DFT results

With GGA-PBE, we obtain for Li2Cu2NCl [Immm] a calculated lowest direct band-gap energy E_dir of 1.787 eV. Calculations on ScBiO3 [R32] with DFT-LDA yield a calculated lowest direct band-gap energy E_dir of 2.245 eV. Calculations on a sheet of PbBi2Se4 with GGA-PBEsol yield a calculated lowest direct band-gap energy E_dir of 1.060 eV. Calculations on Hf2GeSiO8 [I-4] with HSE06@PBE yield a calculated lowest direct band-gap energy E_dir of 6.726 eV. Calculations on a sheet of Sb2Se2Te (+2.25% uniaxial strain in its plane, at right angles to a shortest lattice vector, other dimensions held) with HSE06@PBE yield a calculated lowest direct band-gap energy E_dir of 1.414 eV. With PBEsol+D3(BJ), we obtain for Ba2ZnBi2 [Ibam] (+3% biaxial strain in the (010) plane, other dimensions held) (remark: doubtful: the gap is so narrow that the bands may be crossed or inverted) a calculated lowest direct band-gap energy E_dir of 0.346 eV. Calculations on Al2PSb [P3m1] with GGA-PBEsol yield a calculated lowest direct band-gap energy E_dir of 0.176 eV. Calculations on InGaSe2 [P-6m2] with optB88-vdW yield a calculated lowest direct band-gap energy E_dir of 0.240 eV. Calculations on In2Ga2SSe3 [P3m1] with HSE06@PBE yield a calculated lowest direct band-gap energy E_dir of 1.189 eV. With HSE06@PBE, we obtain for AlB2N3 [Amm2] (at 1 GPa) a calculated lowest direct band-gap energy E_dir of 3.911 eV. Calculations on GeSiO4 [P63] (-1% biaxial strain in the (0001) plane) with HSE06@PBE yield a calculated lowest direct band-gap energy E_dir of 6.239 eV. With r2SCAN meta-GGA, we obtain for β-Ge3N4 [P63/m] a calculated lowest direct band-gap energy E_dir of 2.667 eV. Experimentally, ZnS (sphalerite, F-43m) has a band gap of 3.6 eV. With PBE0@PBE, we obtain for zinc sulphide (ZnS) [P63mc] (started as P63mc (form 1)) a calculated lowest direct band-gap energy E_dir of 4.164 eV. Calculations on monoclinic sodium hydroxide [P21/m] (+0.75% biaxial strain in the (010) plane) with GW (G0W0 from PBE) yield a calculated lowest direct band-gap energy E_dir of 5.858 eV. With PBEsol0, we obtain for In2PAs [P3m1] a calculated lowest direct band-gap energy E_dir of 1.331 eV. Calculations on Sr2CaO3 [P-3m1] with HSEsol yield a calculated lowest direct band-gap energy E_dir of 4.999 eV. With GLLB-SC, we obtain for sodium metaphosphate (NaPO3) [R-3c] (+3% biaxial strain in the (0001) plane, other dimensions held) a calculated lowest direct band-gap energy E_dir of 7.270 eV. With HSE06@PBE, we obtain for InBN2 [R3m] a calculated lowest direct band-gap energy E_dir of 1.797 eV. Calculations on AlScO3 [P3m1] with PBE+D3(BJ) yield a calculated lowest direct band-gap energy E_dir of 3.575 eV. Calculations on NaLiTe2 [P63/mmc] with HSE06 hybrid DFT yield a calculated lowest direct band-gap energy E_dir of 0.621 eV. Calculations on germanium disulfide (GeS2) [I-42d] with optB88-vdW (remark: doubtful: it relaxed to a cell whose proportions differ from the given one's by over 8%) yield a calculated lowest direct band-gap energy E_dir of 2.270 eV. In the lab, PbF2 (CaF2 type, Fm-3m) shows a band gap of 5.0 eV (approximate). With HSE06@PBE, we obtain for α-PbF2 [Pnma] a calculated lowest direct band-gap energy E_dir of 5.784 eV. In experiments on unstrained GeS (Pnma), the smallest direct gap is 1.7 eV (single crystal, 20 K, photoreflectance). Calculations on germanium monosulfide (GeS) [R3m] (+1.5% biaxial strain in the (0001) plane) with GW (G0W0 from PBE) (remark: doubtful: the step to a band edge, which was taken from another method's bands, may not hold here) yield a calculated lowest direct band-gap energy E_dir of 0.212 eV. In the lab, CsCdBr3 (P63/mmc) shows an optical gap of 4.1 eV (experimental value quoted from earlier work). Calculations on cesium cadmium bromide (CsCdBr3) [P63/mmc] with HSE06@PBE yield a calculated lowest direct band-gap energy E_dir of 3.960 eV.